Simulation summary

Task: estimate the PBEsol result for BaSnO3 [Imma] (started as Pnma).
Answer: mean atomic volume 14.0 Å³/atom
In experiments on BaSnO3 (Pm-3m), the volume is 13.87 Å³/atom (diffraction).

Task: estimate the PBE+D3 result for InGaAlSb3 [Imm2] (+1% uniaxial strain along [001]).
Answer: mean atomic volume 31.8 Å³/atom

Task: estimate the PBEsol result for BiNb6Sb [Pm-3, #200] (under biaxial strain of -1.5% in the (001) plane).
Answer: mean atomic volume 17.9 Å³/atom

Task: estimate the PET-OMat-S (machine-learned potential) result for TaTiC2 [R-3m, #166] (-1% axial strain in the [0001] direction).
Answer: mean atomic volume 10.7 Å³/atom

Q: What does MACE-MPA-0+D3(BJ) (machine-learned potential) give for Ga5In3TeSe7 [Cm, #8] (under biaxial strain of +0.8% in the (100) plane)?
A: The mean atomic volume is 27.7 Å³/atom.

Task: estimate the PBEsol result for Cr2FeRuN [P4/mmm].
Answer: mean atomic volume 10.4 Å³/atom

Task: estimate the PET-OMat-S (machine-learned potential) result for Sc2InGaO6 [R3].
Answer: mean atomic volume 11.8 Å³/atom

Q: What does PBE give for Cu10ScSr [P6/mmm, #191]?
A: The mean atomic volume is 15.2 Å³/atom.

Q: What does AM05 give for cubic cesium lead bromide [Pm-3m, #221] (under biaxial strain of +1% in the (111) plane)?
A: The mean atomic volume is 42.3 Å³/atom.
Measurements on unstrained CsPbBr3 (Pm-3m) find a volume of 40.45 Å³/atom (diffraction).

Task: estimate the PBEsol+U result for MoIn6O12 [R-3, #148].
Answer: mean atomic volume 12.3 Å³/atom

Q: What does rev-vdW-DF2 give for C [R-3m] (+2.4% biaxial strain in the (0001) plane)?
A: The mean atomic volume is 9.5 Å³/atom.
Experimentally, unstrained C (Fd-3m) has a volume of 5.67 Å³/atom (323 K, diffraction).

Task: estimate the EAM (force field) result for PdCo2Fe3 [P-3m1, #164].
Answer: mean atomic volume 11.9 Å³/atom

Task: estimate the PBE result for Cu5In3O4 [Pm, #6] (P = 2 GPa).
Answer: mean atomic volume 15.9 Å³/atom

Task: estimate the PET-MAD-S 1.6 (machine-learned potential) result for TiMg2SiO6 [R3, #146] (-1% axial strain in the [1-100] direction).
Answer: mean atomic volume 9.4 Å³/atom

Q: What does PET-OMat-S (machine-learned potential) give for Ag3Pd [I4/mmm, #139]?
A: The mean atomic volume is 17.1 Å³/atom.

Q: What does rigid-ion Morse (force field) give for MgZnO2 [Pmn21] (+1% biaxial strain in the (001) plane)?
A: The mean atomic volume is 12.3 Å³/atom.

Q: What does PBEsol give for InGaZnO4 (IGZO) [R3m, #160] (-0.5% axial strain in the [0001] direction)?
A: The mean atomic volume is 11.7 Å³/atom.

Q: What does PBE give for HgSr2B2O6 [R-3m, #166] (under biaxial strain of -1% in the (0001) plane)?
A: The mean atomic volume is 13.4 Å³/atom.

Task: estimate the PBE result for FePtNi [P3m1] (-1% biaxial strain in the (0001) plane).
Answer: mean atomic volume 13.0 Å³/atom

Task: estimate the MACE-MPA-0 (machine-learned potential) result for ZnSiO3 (zinc metasilicate) [Ibam, #72].
Answer: mean atomic volume 14.5 Å³/atom
Experimentally, ZnSiO3 (C2/c) has a volume of 11.05 Å³/atom (diffraction).

Q: What does PBE give for Ni (nickel) [Fm-3m, #225]?
A: The mean atomic volume is 10.9 Å³/atom.
When it is measured, the volume is 10.94 Å³/atom (diffraction).

Task: estimate the SevenNet-l3i5 (machine-learned potential) result for EuCuO2 [R-3m].
Answer: mean atomic volume 17.0 Å³/atom
As measured, EuCuO2 (R-3m) has a volume of 16.23 Å³/atom (diffraction).

Task: estimate the r2SCAN result for GeSi7 [Pmm2, #25].
Answer: mean atomic volume 20.4 Å³/atom

Q: What does PW91 give for CuKO [I4/mmm, #139]?
A: The mean atomic volume is 20.5 Å³/atom.
In experiments on it, the volume is 19.82 Å³/atom (diffraction).